First-principles data

Task: estimate the GGA-PBE result for ordered Cd₀.₅Zn₀.₅O in No. 156 (+3% biaxial strain in the (0001) plane).
Answer: out-of-plane strain ε⊥ for the (0001) orientation -2.942 %

Q: What does GGA-PBEsol give for cubic perovskite NaMgF₃?
A: The E_form is -3.19 eV per atom.
Experimentally, NaMgF3 (Pnma) has a formation enthalpy of -1702 kJ/mol (powder, 298 K, precipitation calorimetry).

Task: estimate the SevenNet-l3i5+D3(BJ) (machine-learned potential) result for ScB₂AlN₄ in No. 111.
Answer: elastic constant C11 301.1 GPa, elastic constant C12 184.3 GPa, elastic constant C13 167.9 GPa, elastic constant C33 369.3 GPa and elastic constant C44 -10.95 GPa

Task: estimate the CHGNet 0.3.0 (machine-learned potential) result for HfVO₄ in No. 65.
Answer: atomic volume 11.5 Å^3/atom

Task: estimate the GGA-PBEsol result for beta-tin Si in No. 141 (+4.5% uniaxial strain along [110]).
Answer: unit-cell edge length a 4.867 Å, unit-cell parameter c 2.583 Å, ρ 3.052 g/cm³, avg. NN distance rNN 2.518 Å, min. Si–1NN distance 2.518 Å and first-shell Si bond distance (max.) 2.583 Å
When unstrained Si (cubic, Fd-3m) is measured, the density is 2.33 g/cm³ (298 K).

Q: What does DFT-LDA give for SbTaAs₂Cl₂ in No. 156 (at 8 GPa)?
A: The N(E) within ~0.2 eV of EF is 0.537 states/eV per atom.

Task: estimate the WC result for a freestanding sheet of MoSe₂ (+2.25% biaxial strain in its plane).
Answer: electron band mass 0.44 m_e

Task: estimate the GGA-PBE result for Ti2NbMoN4 in P3m1 (+1% uniaxial strain along [1-100], other dimensions held).
Answer: N(E) within ~0.2 eV of EF 0.661 states/eV per atom, E_strained − E_unstrained 1.368 meV atom⁻¹ and uniaxial stress (tension positive) 4.566 GPa

Task: estimate the vdW-DF2 result for In₅Cl₉ in No. 167 (at 6 GPa).
Answer: calculated minimum direct band gap 2.224 eV

Q: What does HSEsol give for Li₂VNbO₆ in No. 148 (on the lattice of Li2TaNbO6)?
A: The calculated VBM–CBM gap is 2.23 eV.

Task: estimate the revPBE+D3(BJ) result for Cs2AgBiCl6 in P4/mmm.
Answer: calculated VBM–CBM gap 0.00 eV
In the lab, Cs2AgBiCl6 (elpasolite (double perovskite), Fm-3m) shows a band gap of 2.77 eV (powder, indirect).

Task: estimate the revPBE result for Pt₂PdNiSi₄ in No. 6.
Answer: N(E) within ~0.2 eV of EF 0.312 states/eV per atom

Q: What does GGA-PBEsol give for Nd₂Li₃Ag in No. 166 (+1% uniaxial strain along [0001])?
A: The N(E) within ~0.2 eV of EF is 2.691 states/eV per atom, the spin polarization near the Fermi level is 72.96 %, the maximum atom-resolved spin moment is 3.399 Bohr magnetons, the E_strained − E_unstrained is -0.094 meV atom⁻¹ and the uniaxial stress (tension positive) is 0.284 GPa.

Q: What does GGA-PBEsol give for Mg₂NCl in No. 166 (+4.5% shear strain between [11-20] and [1-100])?
A: The avg. NN distance rNN is 2.260 Å, the min. Mg–1NN distance is 2.112 Å and the first-shell Mg bond distance (max.) is 2.182 Å.

Task: estimate the PET-OMat-S (machine-learned potential) result for PdCoNi6 in R-3m (remark: without LO-TO splitting).
Answer: highest Γ-point phonon frequency 253 cm⁻¹

Q: What does PET-MAD-S 1.6 (machine-learned potential) give for Bi4TeSe3 in R-3m?
A: The lowest ω_opt(Γ) (< 0 if imaginary) is 36.74 cm⁻¹.